Computed values

Hf$_{2}$ZrS$_{2}$Se$_{4}$ [Cm, monoclinic], ultrathin sheet, 2 layers | GLLB-SC | calculated smallest direct gap 1.329 eV
copper indium telluride [P$\bar{4}$m2, tetragonal], ultrathin sheet, 5 layers | PBEsol+D3(BJ) (remark: doubtful: the gap is so narrow that the bands may be crossed or inverted) | calculated smallest direct gap 0.067 eV [measured: bulk CuInTe2 (chalcopyrite, I-42d): band gap = 0.98 eV]
Cd2HgS2Te [P3m1], (11-20) surface, 4.3 Å film | HSEsol | calculated smallest direct gap 2.570 eV
(11$\bar{2}$0) PbSnSSe surface [R3m, rhombohedral], 12.8 Å film | GGA-PBE | calculated smallest direct gap 0.937 eV
rutile SnO2 [P42/mnm], (110) surface, 10.1 Å film | HSE06@PBE | calculated smallest direct gap 2.333 eV [measured: bulk SnO2 (P42/mnm): band gap = 3.59 eV]
α-GeSe [Pnma], sheet, 4 layers | HSE06@PBE | calculated smallest direct gap 1.384 eV [measured: GeSe (Pnma): smallest direct gap = 1.52 eV (nanostructure, 4 layers, diffuse reflectance)]
orthorhombic ZnGeN2 [Pna21], (100) surface, 11.0 Å film | HSE06@PBE | calculated smallest direct gap 2.242 eV [measured: bulk ZnGeN2 (orthorhombic, Pna21): band gap = 3.3 eV (direct)]
ordered Na$_{0.5}$Li$_{0.5}$C [Imm2, orthorhombic] | HSE06@PBE | calculated smallest direct gap 4.762 eV
Bi2BrI5 [Cm], sheet, 2 layers | PBE+D3(BJ) | calculated smallest direct gap 2.410 eV
rock-salt SrTe [Fm-3m], (110) surface, 11.7 Å film | HSEsol | calculated smallest direct gap 2.074 eV [measured: bulk SrTe (Fm-3m): smallest direct gap = 3.6 eV (optical spectroscopy)]
GST124 [R3m, rhombohedral] | HSE (remark: doubtful: the step to a band edge, which was taken from another method's bands, may not hold here) | calculated smallest direct gap 0.355 eV
NaBiS2 [Fdd2], (010) surface, 8.7 Å film | HSE06@PBE | calculated smallest direct gap 1.319 eV [measured: NaBiS2 (alloy, Fm-3m): band gap = 1.4 eV (nanostructure, optical absorption)]
γ-gallium selenide [R3m, rhombohedral], ultrathin sheet, 1 layer | PBE0@PBE | calculated smallest direct gap 3.595 eV [measured: GaSe (R3m): band gap = 3.0 eV (film, doped, 2 layers, 77 K, Scanning tunnelling spectroscopy)]
HfGeO4 [I41/a] | HSE06@PBE | calculated smallest direct gap 5.812 eV
(0 1 0) ordered Hg$_{0.4}$Zn$_{0.6}$S$_{0.8}$Se$_{0.2}$ surface [Imm2, orthorhombic], 7.9 Å film | r²SCAN+D4 | calculated smallest direct gap 1.320 eV
(11$\bar{2}$0) alpha-lithium aluminate surface, 8.4 Å film | PBE0@PBE | calculated smallest direct gap 5.941 eV